Calculated properties

GGA-PBE predicts that CrB-type ZrSi ((010) plane strained biaxially by -2.25%) has a mean atomic volume of 17 Å^3/atom. When unstrained ZrSi (Cmcm) is measured, the volume is 17.49 Å³/atom (diffraction).
GGA-PBE gives cubic NbC a mean atomic volume of 11 Å^3/atom. Experiment gives NbC (Fm-3m) a volume of 11.16 Å³/atom (diffraction).
AM05 predicts that GaAlP2 (space group P3m1) has a mean atomic volume of 20 Å^3/atom.
MACE-MPA-0 (machine-learned potential) gives ZrSn2SiO8 (space group C2/m) a mean atomic volume of 11 Å^3/atom.
GGA-PBE predicts that CuAu-ordered GaAlAs2 (space group P-4m2) has a mean atomic volume of 24 Å^3/atom.
PET-OMAD-S (machine-learned potential) gives BaBPF₁₀ (space group P6̄2m) ((0001) plane strained biaxially by +0.5%) a mean atomic volume of 15 Å^3/atom.
GGA-PBEsol gives willemite-II Si3N4 (space group I-43d) (at 15 GPa) a mean atomic volume of 9 Å^3/atom. Experiment gives Si3N4 (P63/m) at ambient pressure a volume of 10.42 Å³/atom (diffraction).
PET-OMAD-S (machine-learned potential) gives CdRuPAs (space group R3m) a mean atomic volume of 21 Å^3/atom.
CHGNet 0.3.0 (machine-learned potential) gives ScAl7N8 (space group P3m1) a mean atomic volume of 11 Å^3/atom.
rigid-ion Morse (force field) gives SnGeSi₂O₈ (space group C2) (-1.6% uniaxial deformation along [100]) a mean atomic volume of 19 Å^3/atom.
r2SCAN meta-GGA predicts that rock-salt AlAs (space group Fm-3m) has a mean atomic volume of 18 Å^3/atom. Experimentally, AlAs (F-43m) has a volume of 22.67 Å³/atom (diffraction).
PET-OMat-S (machine-learned potential) predicts that Sn₅SSe₂Te₂ (space group Imm2) ((100) plane strained biaxially by +2%) has a mean atomic volume of 30 Å^3/atom.
GGA-PBEsol predicts that InAuSb₂ (space group P4̄m2) has a mean atomic volume of 31 Å^3/atom.
PET-OMat-S (machine-learned potential) gives C54 TiGe2 (space group Fddd) (-1.5% biaxial strain in the (001) plane) a mean atomic volume of 16 Å^3/atom. In experiments on unstrained TiGe2 (Fddd), the volume is 15.97 Å³/atom (diffraction).
PET-OMat-S (machine-learned potential) predicts that Pb₂Cd₂SnTe₅ (space group R3m) has a mean atomic volume of 32 Å^3/atom.
PBE+D3(BJ) predicts that BiSbTe3 (space group R3m) has a mean atomic volume of 33 Å^3/atom.